compound, symmetry, case, functional, remark, volume [A^3/atom], measured
MnZn₃Se₄, P4̄2m, -, HISS, -, 24, -
K₂CuAs, Cmcm, -, GGA-PBEsol, -, 27, -
OsOI₂, Immm, -, vdW-DF3-opt2, -, 24, -
Sb₃PS₂Se₄, Cm, -, HSE06+D3(BJ), -, 24, -
NaScH4, Cmcm, -, LDA, doubtful: it relaxed to a cell whose proportions differ from the given one's by over 8%, 10, -
Au₂ZnSiTe₄, I4̄, -, B3PW91, -, 30, -
1T-PtSe₂, P3̄m1, -, optB88-vdW, -, 22, volume 20.18 Å³/atom (diffraction)
Mg₂Cd₃Te₅, R3̄m, -, HSE, -, 27, -
Sc₂SbS, C2/m, -, r²SCAN, -, 21, -
ZrTi₂AgN, P4/mmm, -1% axial strain in the [110] direction, LDA, -, 15, -
Ti₄Ni₃, P6/mmm, -, GGA-PBEsol, -, 13, -
Ag₂GeTe₃, Cm, -, HSE12+SOC, -, 32, -
Ag2SnSTe2, Cmc21, -, AM05, -, 30, -
CuCrSe₂, R3m, -, HSE, -, 19, volume 18.89 Å³/atom (diffraction)
BaS₂, I4/mcm, -, rMS-RPBEl, -, 29, BaS2 (C2/c): volume 29.04 Å³/atom (diffraction)
PbTiF₆, Fm3̄m, +3% axial strain in the [001] direction, r²SCAN, -, 21, -
Ag₂AsS₃, Imm2, -4.5% (100) biaxial strain, optB88-vdW, -, 22, -
SiC, Cmmm, under 9 GPa pressure, PET-MAD-S 1.6+D3(BJ) (machine-learned potential), doubtful: it relaxed to a cell whose proportions differ from the given one's by over 8%, 13, SiC (R3m) at ambient pressure: volume 10.34 Å³/atom (diffraction)
TiNiCuAl, F-43m, +1% biaxial strain in the (001) plane, SCAN+rVV10, -, 13, -
SrSn₂S₃, I4/mmm, -, r²SCAN, -, 26, -
Bi2Te2Se, Immm, -, LDA, -, 32, -
YNb₂Ni₂, I4/mmm, -, r²SCAN, -, 18, -
Mg₂Zn₂STe₃, Pm, -, r²SCAN, -, 28, -
RuNi₂Si₃, P4/mmm, -, GGA-PBEsol, -, 11, -
ReRh₂, Cmcm, under 5 GPa pressure, r2SCAN+SOC, -, 14, -
Sr2AuCuAs2, P-6m2, -, SCAN, -, 23, -
CrNb2CN2, Immm, -, r2SCAN+rVV10, -, 10, -
Zn₄SSe₃, P4̄m2, -, PET-MAD-S 1.6 (machine-learned potential), -, 22, -
TiN, F-43m, -, r²SCAN, -, 12, TiN (Fm-3m): volume 9.51 Å³/atom (diffraction)
LiCuInAlTe3S, P1, -, r²SCAN, -, 27, -
NbW, Cmmm, under 5 GPa pressure, HSE, -, 16, -
Ti₂CAs, R3m, -, r²SCAN, -, 13, -